{"compound": "(100) tetragonal RbNa₂SbO₄ surface", "space_group": "I4̄2m, No. 121", "system": "8.9 Å film", "method": "HSE12s", "electron affinity [eV]": 3.1}
{"compound": "trigonal ZrNb₃V₈", "space_group": "P3m1, No. 156", "method": "DFT-r2SCAN", "a [angstrom]": 5.121, "c-axis length [angstrom]": 8.132}
{"compound": "δ′-Ti₂N", "method": "optB88-vdW", "electronic DOS in a window of about ±0.4 eV centered on the Fermi energy [states/eV per atom]": 0.522}
{"compound": "alpha-Sn", "space_group": "Fd3̄m, No. 227", "system": "substitutional Cr atom, 1 in 32", "method": "DFT-HSE06", "remark": "doubtful", "spin polarisation near the Fermi level [%]": 27.80, "total spin magnetic moment of the cell [Bohr magnetons]": 3.046}
{"compound": "(100) tetragonal Rb₂RuCl₄Br₂ surface", "space_group": "I4/mmm, No. 139", "system": "10.7 Å film", "method": "DFT-r2SCAN", "average nearest-neighbor distance [angstrom]": 2.622, "film thickness (nucleus to nucleus) [angstrom]": 10.48, "minimum atomic pair distance r_min [angstrom]": 2.314}
{"compound": "orthorhombic ordered Cd₀.₇₅Zn₀.₂₅Se₀.₂₅Te₀.₇₅", "space_group": "Pmm2, No. 25", "system": "Al on the Cd site (next to 1 Se and 3 Te), 1 in 12", "method": "DFT (LDA)", "calculated widest band gap in the vicinity of the Fermi level [eV]": 0.480, "calculated energy gap between occupied and unoccupied states [eV]": 0.000}
{"compound": "orthorhombic MgVO₃", "space_group": "Cmcm, No. 63", "lab value": "MgVO3 (Cmmm): volume 13.88 Å³/atom (diffraction)", "method": "DFT-HSE06", "volume per atom [Å³ per atom]": 14}
{"compound": "Lu2Te3", "space_group": "Fddd", "system": "(001) surface, 12.6 Å film", "method": "DFT-HSE06", "E_vac − E_VBM [eV]": 5.5}
{"compound": "rhombohedral Sc₄Ir₂Si", "space_group": "R3̄m, No. 166", "method": "DFT-HSE06", "remark": "doubtful: it includes the strain energy of another functional's geometry", "E_f [eV per atom]": -0.9}
{"compound": "KZn2BO3Br2", "space_group": "R32", "system": "neutral B vacancy, 36-atom cell", "lab value": "undoped KZn2BO3Br2 (R32): optical gap 6.01 eV (UV absorption edge)", "method": "DFT-r2SCAN", "calculated widest band gap in the vicinity of the Fermi level [eV]": 2.787, "calculated energy gap between occupied and unoccupied states [eV]": 0.271}
{"compound": "(100) monoclinic V₃Mo₈ surface", "space_group": "C2/m, No. 12", "system": "14.1 Å film", "method": "r2SCAN+SOC", "E_surf [J/m^2]": 3.3}
{"compound": "(101̄1) rhombohedral Pd₂AuSn₄ surface", "space_group": "R3̄m, No. 166", "system": "3.7 Å film", "method": "DFT-PBEsol", "E_surf [J/m^2]": 0.8}
{"compound": "AlBPSb", "space_group": "P3m1", "method": "PBEsol+D3", "volume per atom [Å³ per atom]": 19}
{"compound": "(101̄0) trigonal Ag₅Cu₄ surface", "space_group": "P31m, No. 157", "system": "4.1 Å film", "method": "DFT-r2SCAN", "E_surf [J/m^2]": 1.2}
{"compound": "monoclinic ordered In₀.₂Ga₀.₈As₀.₂Sb₀.₈", "space_group": "Cm, No. 8", "system": "neutral As-on-Sb antisite (site 3 of 4), 30-atom cell, from the pure elements", "method": "DFT-r2SCAN", "defect formation enthalpy ΔHf [eV]": -0.3}
{"compound": "tetragonal Li₂CaHfF₈", "space_group": "I4̄, No. 82", "system": "Zn on the Li site (site 2 of 2), 1 in 4", "method": "DFT-HSE06", "calculated widest band gap in the vicinity of the Fermi level [eV]": 5.706, "calculated energy gap between occupied and unoccupied states [eV]": 1.454, "total spin magnetic moment of the cell [Bohr magnetons]": 1, "maximum local spin moment [Bohr magnetons]": 0.291}
{"compound": "GaBNP", "space_group": "P3m1", "method": "HSE12s+SOC", "calculated Eg^dir [eV]": 1.417}
{"compound": "orthorhombic Hf₃GaO", "space_group": "Cmcm, No. 63", "method": "SOGGA", "volume per atom [Å³ per atom]": 16}
{"compound": "hexagonal Sr₂Zn₂Sb₂O", "space_group": "P6₃/mmc, No. 194", "system": "B on the Zn site, 1 in 12", "method": "DFT-HSE06", "calculated energy gap between occupied and unoccupied states [eV]": 0.000, "total spin magnetic moment of the cell [Bohr magnetons]": 0.999, "maximum local spin moment [Bohr magnetons]": 0.077}
{"compound": "Mg2Mo3O8", "space_group": "P63mc", "system": "La substituting for Mo, 1 in 6", "method": "DFT-r2SCAN", "remark": "doubtful: a label or description may not fit the structure that was computed", "doped-site bond distance d_avg, averaged over the 6 nearest neighbours [angstrom]": 2.409}
{"compound": "PbBiO2Cl", "space_group": "Cmcm", "lab value": "volume 19.49 Å³/atom (diffraction)", "method": "DFT-PBEsol", "volume per atom [Å³ per atom]": 19}
{"compound": "(001) orthorhombic TiGe surface", "space_group": "Cmcm, No. 63", "system": "9.2 Å film", "method": "DFT-PBEsol", "electron work function [eV]": 4.0}
{"compound": "(001) orthorhombic IrIn₂O₆ surface", "space_group": "Pnnm, No. 58", "system": "17.4 Å film", "method": "TASK", "electronic DOS in a window of about ±0.2 eV centered on the Fermi energy [states/eV per atom]": 0.533}
{"compound": "MgIrZn2", "space_group": "I4/mmm", "method": "DFT-PBEsol", "volume per atom [Å³ per atom]": 14}